## MnBe2Al4 in Cmcm
r2SCAN meta-GGA results
volume: 13.4 Å³/atom

## Hf2O in P42/mnm
r2SCAN meta-GGA results
volume: 15.4 Å³/atom

## orthorhombic Ni₂FeMnB₄ in Pmm2
r2SCAN meta-GGA results
volume: 8.1 Å³/atom

## RuCu7H6 in Fm-3m
r2SCAN meta-GGA results
volume: 8.0 Å³/atom

## WB in Cmcm
r2SCAN meta-GGA results
volume: 10.4 Å³/atom
observed: WB (I41/amd): volume = 10.27 Å³/atom (diffraction)

## orthorhombic VO₂F in Cmm2
r2SCAN+U results
volume: 14.1 Å³/atom

## WMo2Tc3Al in P4/mmm
r2SCAN meta-GGA results
volume: 14.9 Å³/atom

## trigonal ordered Ge₀.₅Si₀.₅ in P-3m1
r2SCAN meta-GGA results
volume: 21.4 Å³/atom